According to GGA-PBEsol, ZrMoSn2S8 (C2/m) (-1.2% uniaxial strain parallel to [100]) has a V/N of 22 A^3/atom. At the r²SCAN level, CuAgHgSnTe4 (I-4) ((001) biaxial strain, ε = +1.5%) shows a V/N of 33 A^3/atom. According to r²SCAN, Rh5Ge (C2/m) has a V/N of 14 A^3/atom. According to GGA-PBEsol, Ni3C (trinickel carbide) (P6_322) ((10-10) biaxial strain, ε = +2.25%) has a V/N of 10 A^3/atom. According to GGA-PBEsol, Ti5Ni3Pd3Al (Imm2) has a V/N of 14 A^3/atom. At the GGA-PBEsol level, Ag2Cu5 (C2/c) shows a V/N of 13 A^3/atom. According to GGA-PBEsol, BaZrO3 (barium zirconium oxide) (I4/mcm) has a V/N of 15 A^3/atom. Measurements on BaZrO3 (Pm-3m) find a volume of 14.73 Å³/atom (diffraction). According to PET-OMat-S (machine-learned potential), Ti3Co4Ag (R-3m) has a V/N of 13 A^3/atom. At the SOGGA level, TiAl3-type Pd3In (I4/mmm) shows a V/N of 15 A^3/atom. According to r²SCAN, Cu8Al3 (C2/m) has a V/N of 12 A^3/atom. At the r²SCAN level, PtCu15 (P-6m2) shows a V/N of 12 A^3/atom. At the rev-vdW-DF2 level, ordered TiS0.75Se0.25Te (P3m1) shows a V/N of 23 A^3/atom. At the PET-OMat-S (machine-learned potential) level, NaLiWO4 (I-4) shows a V/N of 17 A^3/atom. According to r²SCAN+D3(BJ), TiPt2S2Se4 (Cm) has a V/N of 21 A^3/atom. According to r²SCAN, MgPb3S3Se (R3m) ((0001) biaxial strain, ε = +3%) has a V/N of 26 A^3/atom. According to GGA-PBEsol, YC (yttrium monocarbide) (P-6m2) has a V/N of 16 A^3/atom.